Simulation summary

AlBP2 in R3m
functional: LDA
average volume per atom: 15.5 Å3/atom

TaPbSe2 in P-6m2, uniaxial strain ∥ [11-20]: -1%
functional: PET-MAD-S 1.6 (machine-learned potential)
average volume per atom: 24.6 Å3/atom
measured: unstrained TaPbSe2 (P-6m2): volume 23.96 Å³/atom (diffraction)

La2Ru6InSi3 in Pmm2
functional: MACE-MPA-0 (machine-learned potential)
remark: doubtful: it relaxed to a cell whose proportions differ from the given one's by over 8%
average volume per atom: 18.3 Å3/atom

rock-salt InP
functional: PET-OMAD-S (machine-learned potential)
average volume per atom: 20.4 Å3/atom
measured: InP (F-43m): volume 25.27 Å³/atom (diffraction)